AlMoSb, (100) thin film, ≈9 Å thick, Al → In substitution at the outermost Al sites | DFT-LDA | calculated E_g 0.0 eV
(0 0 1) GaMg₂Ba₂ surface (C2/c), 11.2 Å thick layer | HISS | calculated E_g 0.0 eV
HfNi2B2 (I4/mmm), (100) surface, 5.1 Å film | DFT (PBEsol) | calculated E_g 0.0 eV
(1 1 0) HgPb₂O₂Cl₂ surface (C2/m), 11.0 Å thick layer | DFT-LDA | calculated E_g 2.4 eV
(0 1 0) Hf₄CN surface (Cmmm), 15.1 Å thick layer | HSE06 hybrid DFT | calculated E_g 0.0 eV
(0001) In₃ZrHf₃ surface (P6₃/m), 7.5 Å thick layer | HSE06 hybrid DFT | calculated E_g 0.0 eV
Rb₂TeO₂F₄ (C2/m) | HISS | calculated E_g 6.2 eV
AlNiYb (P-62m) | HSE06 hybrid DFT | calculated E_g 0.0 eV
Ta₂Cu₃O₈ (P-1) | r2SCAN meta-GGA (remark: not the ground state) | calculated E_g 0.8 eV
(1 0 0) Ga₂ZnV surface (I-4m2), 9.1 Å thick layer | MVS | calculated E_g 0.0 eV
(1 0 0) Ti₃Nb₂C₅ surface (C2/m), 17.8 Å thick layer | DFT (PBEsol) | calculated E_g 0.0 eV
ordered SnS₁.₅Se₀.₅ (P-1), atomically thin sheet, 1L | HSE06+D3 | calculated E_g 2.1 eV
gamma′-GaSe (R-3m), sheet, 1 layer | HSE06+D3 | calculated E_g 2.8 eV [lab value: GaSe (monolayer, P-6m2): band gap = 3.5 eV (monolayer, film, scanning tunnelling spectroscopy)]
Sr4CaO5 (I4/m), (001) surface, 7.6 Å film | HSE06 hybrid DFT | calculated E_g 3.6 eV
CrCuSrAs₂ (I-4m2) | WC | calculated E_g 0.0 eV
(3 1 1) fcc Ag surface, 7.3 Å thick layer | SCC-DFTB (tight binding) | calculated E_g 0.0 eV [lab value: bulk Ag (Fm-3m): band gap = 0 eV (a metal, no gap)]